antimony(III) oxide (Fd-3m) / HSE06@PBE / calculated direct band gap: 4.213 eV [lab value: Sb2O3 (orthorhombic, Pccn): optical gap = 3.3 eV]
ZrTiO4 (Cmmm) / HSE06 / calculated direct band gap: 3.779 eV [lab value: ZrTiO4 (alloy, Pbcn): band gap = 3.65 eV (diffuse reflectance at room temperature)]
tetragonal BTO, uniaxial strain ε = -1% along [100] / r2SCAN / calculated direct band gap: 2.686 eV [lab value: unstrained BaTiO3 (tetragonal, P4mm): smallest direct gap = 3.05 eV (single crystal, 298 K, from k^2 extrapolation, optical absorption edge)]
Al4PSb3 (Pmm2) / PBE0 / calculated direct band gap: 2.067 eV